Calculated properties

| formula | symmetry | system | lab value | method | remark | result |
|---|---|---|---|---|---|---|
| ordered Ga0.8Al0.2N | R3m, No. 160 | - | - | SevenNet-0+D3(BJ) (machine-learned potential) | - | lowest zone-centre optic mode frequency (negative when imaginary) 84.51 1/cm |
| CdS | P63mc | -0.5% biaxial strain in the (10-10) plane | unstrained CdS (F-43m): volume 24.81 Å³/atom (diffraction) | SevenNet-l3i5 (machine-learned potential) | - | mean atomic volume 26.1 Å^3/atom |
| O8 Pb1 Si2 Sn1 | Pmmm, No. 47 | - | - | PBEsol | doubtful: it includes the strain energy of another functional's geometry | formation energy from the elements -1.73 eV per atom |
| Y3Ag2HgMg3 | Amm2 | - | - | r²SCAN | - | density ρ 5.901 g/cc; mean nearest-neighbour (NN) spacing 2.919 Å; lattice parameter along the a axis 4.740 Å; unit-cell edge length b 12.20 Å; unit-cell parameter c 7.359 Å; Hg-site bond length averaged over the 8 nearest neighbours 3.065 Å |
| Pt1 Sn1 Te4 | P2/m, No. 10 | -2% uniaxial deformation along [010] | - | PBE+D3(BJ) | - | mean atomic volume 26.8 Å^3/atom |
| EuGe2-type CaSi2 | P-3m1 | - | - | r²SCAN | - | DOS near EF (about ±0.2 eV) 0.156 states/eV per atom; average band velocity magnitude at EF 6.509 10⁵ m/s |
| C4 Ta3 Ti1 | Pmmm, No. 47 | +3% strain along the [010] axis, no transverse cell relaxation | - | PBE | doubtful: the k-mesh, or the interpolation on it, may be too coarse | DOS near EF (about ±0.2 eV) 0.341 states/eV per atom |
| ordered Sn0.25Si0.25Ge0.5 | P31m, No. 157 | - | - | PBEsol | - | mean atomic volume 24.9 Å^3/atom |
| SrHfS3 | Pm-3m | - | - | HSE06 | - | computed minimum direct band gap 2.032 eV |
| lead iron tantalate | P4/mmm, No. 123 | sheared by +5.4% between the [110] and [001] axes | - | LDA | not the ground state | magnetic moment 0.32 μ_B/atom |
| NiSi2 | Fm-3m | +2.4% uniaxial strain along [001], other dimensions held | - | RPBE | - | DOS near EF (about ±0.2 eV) 0.314 states/eV per atom; average band velocity magnitude at EF 6.924 10⁵ m/s; strain energy 3.838 meV/atom; σ (uniaxial, tension positive) 3.653 GPa |
| ReSSe | P-6m2 | - | - | PBE+D3(BJ) | - | lowest zone-centre optic mode frequency (negative when imaginary) 29.69 1/cm |
| Li4In3CoO8 | C2/m | - | - | PBE+U | - | magnetic moment 0.00 μ_B/atom |
| Os | P63/mmc | +3% biaxial strain in the (11-20) plane | unstrained Os (P63/mmc): volume 13.98 Å³/atom (diffraction) | r²SCAN | - | mean atomic volume 14.7 Å^3/atom |
| Pb1 S1 Se1 Sn1 | Pmm2, No. 25 | sheared by +3% between the [010] and [100] axes | - | SevenNet-l3i5 (machine-learned potential) | - | strain energy 0.922 meV/atom; shear stress component 0.352 GPa |
| Mo1 Pt1 | P-6m2, No. 187 | (0001) in-plane biaxial strain of -3%, no out-of-plane cell relaxation | - | LDA | - | DOS near EF (about ±0.2 eV) 0.718 states/eV per atom; average band velocity magnitude at EF 6.079 10⁵ m/s |
| MgZnSnO4 | Imma | at 3 GPa | - | PBEsol | - | longest Zn–neighbour distance in the first coordination sphere 2.159 Å; relative volume variation -1.942 % |
| Sn2PbSi | P3m1 | - | - | PBEsol | - | DOS near EF (about ±0.2 eV) 0.172 states/eV per atom |
| In1 S1 Sc1 Te2 | - | two-dimensional crystal | - | PBE | doubtful: it includes the strain energy of another functional's geometry | formation energy from the elements -0.86 eV per atom |
| hafnium silicon selenide | P4/nmm, No. 129 | - | volume 18.27 Å³/atom (diffraction) | PET-OMat-S (machine-learned potential) | - | mean atomic volume 18.4 Å^3/atom |
| ordered In0.5Ga0.5N | P3m1, No. 156 | - | In0.5Ga0.5N (alloy, wurtzite, P63mc): band gap 1.75 eV (film, 295 K, optical absorption) | HSE06@PBE | - | computed minimum direct band gap 1.323 eV |
| CuAu-ordered In0.5Ga0.5Sb | - | - | - | r2SCAN+D4 | - | mean atomic volume 31.6 Å^3/atom |
| As2 B3 Sb1 | Imm2, No. 44 | - | - | revPBE+D3(BJ) | - | compression modulus 127 GPa |
| Fe4 Mn1 V1 | P-6m2, No. 187 | using the NbMnFe4 cell parameters | - | PBE | doubtful | magnetic moment 1.56 μ_B/atom |
| GeTiO4 | P-3m1 | P-3m1 order with 25% unlike pairs | - | rigid-ion Morse (force field) | - | mean atomic volume 22.0 Å^3/atom |
| alpha-lead(II) oxide | P4/nmm, No. 129 | (001)-plane biaxial strain: -1.5% | - | LDA | without LO-TO splitting | highest-frequency Γ mode without LO–TO splitting 466 1/cm |
| cubic perovskite rubidium magnesium fluoride | Pm-3m, No. 221 | - | - | PBEsol | - | static dielectric constant κ 6.3 |
| La1 S8 Sc1 Ta2 | Cm, No. 8 | - | - | MACE-MPA-0 (machine-learned potential) | without LO-TO splitting | highest-frequency Γ mode without LO–TO splitting 437 1/cm |
| Sn2SSe | Amm2 | -0.5% biaxial strain in the (001) plane | - | rev-vdW-DF2 | - | strain energy 0.554 meV/atom; mean in-plane normal stress in the tension-positive convention -0.642 GPa |
| Ta3NbC4 | Cmmm | -3% uniaxial strain along [001] | - | PBE | - | lattice parameter along the a axis 6.415 Å; unit-cell edge length b 8.987 Å; unit-cell parameter c 3.070 Å; density ρ 12.83 g/cc; mean nearest-neighbour (NN) spacing 2.217 Å; shortest Nb–neighbor distance in the first coordination shell 2.230 Å |
| rutile WO2 | P42/mnm | - | WO2 (P21/c): volume 11.09 Å³/atom (diffraction) | PBE | - | mean atomic volume 11.3 Å^3/atom |
| CdZnW2O8 | P2 | +1.6% uniaxial strain along [001], other dimensions held | - | CHGNet 0.3.0 (machine-learned potential) | - | strain energy 1.954 meV/atom; σ (uniaxial, tension positive) 3.116 GPa |